DFT results

| compound | symmetry | case | method | remark | ionization energy [eV] | experimental value |
|---|---|---|---|---|---|---|
| Hf1 S2 Te2 Zr1 | - | two-dimensional structure | DFT (r2SCAN) | doubtful | 4.74 | - |
| In5P3As2 | R3m | (11-20) surface, 8.4 Å film | PBEsol+D3(BJ) | - | 5.07 | - |
| O4 Si1 Ti1 (100) | Cmmm, #65 | 12.6-Å-thick slab | WC | - | 7.60 | - |
| Sr₂ZrTiO₆ (strontium zirconium titanium oxide) | I4/m, #87 | (100)-oriented surface, 11.4-Å-thick slab | DFT-PBE | - | 6.03 | - |
| antifluorite Mg₂Ge (111) | Fm3̄m, #225 | 14.7-Å-thick slab | PW91 | - | 3.28 | - |
| zinc-blende BP | F-43m | (110) surface, 9.6 Å film | DFT-PBE | - | 5.36 | - |
| zinc-blende GaP (110) | F4̄3m, #216 | 5.8-Å-thick slab | PBEsol+D3(BJ) | - | 5.43 | ionisation energy 6.01 eV ((110) face) |
| CdZnS₂ (cadmium zinc sulfide) | R3m, #160 | (112̄0)-oriented surface, 11.8-Å-thick slab | DFT-PBE | - | 5.96 | - |